First-principles data

When MnCuSi in Cm is calculated with GGA-PBEsol (remark: doubtful), the mean atomic volume is 11.4 A^3/atom. When Mn₂CuAl₂Ga in I4/mmm is calculated with PET-OMat-S (machine-learned potential), the ΔEf is -0.22 eV per atom. We ran SevenNet-l3i5 (machine-learned potential) on ScNi₄Li in F-43m and found that its ΔEf is -0.38 eV per atom. When Ag₂ZnBr₂I₂ in P1 is calculated with GFN1-xTB (tight binding), the theoretical band gap Eg is 2.99 eV. When Sr₂MnWO₆ in P2₁/c (ε_biax = +0.8% in the (100) plane) is calculated with r2SCAN+rVV10 (remark: not the ground state), the maximum local spin moment is 4.304 Bohr magnetons, the E_strained − E_unstrained is 1.243 meV/atom and the average in-plane stress (tensile positive) is 1.944 GPa. Measurements on unstrained Sr2MnWO6 (P21/c) find an ordered moment of 4.54 μB (for Mn, 2.4 K, neutron powder diffraction). When dimorphite (As4S3) in Pnma (+1% biaxial strain in the (001) plane) is calculated with mBEEF, the mh* (harmonic average over directions) is 2.174 m_e. When K₂YBiS₄ in P2/m is calculated with HSE06, the theoretical direct gap Eg,dir is 2.993 eV. When TiFePb in P6₃/mmc is calculated with GGA-PBEsol (remark: not the ground state; doubtful), the maximum local spin moment is 1.427 Bohr magnetons. We ran HSE06 on BaCaV₂O₇ in C2 and found that its θD from the mean sound velocity is 344.1 K. When Ti₈CoZn₃ in P4/mmm (under +4.5% shear between [110] and [001]) is calculated with PBEsol+DMFT, the largest paramagnetic-state d-shell local moment at long times is 0.306 Bohr magnetons, the maximum instantaneous local moment of a d shell is 1.698 Bohr magnetons and the quasiparticle mass enhancement factor m*/mb is 1.236. We ran PBEsol+D3 on In₂Ga₂GeO₈ in C2/m (-3% biaxial strain in (001), no Poisson relaxation) and found that its me* is 0.26 m_e. We ran r²SCAN on WRu₂Al₈ in C2/m and found that its ρ is 6.318 g/cm³, its average nearest-neighbor distance is 2.577 Å, its cell parameter a is 8.832 Å, its b is 3.852 Å, its c-axis lattice parameter is 9.454 Å and its lattice angle β of the conventional cell is 100.4 degrees.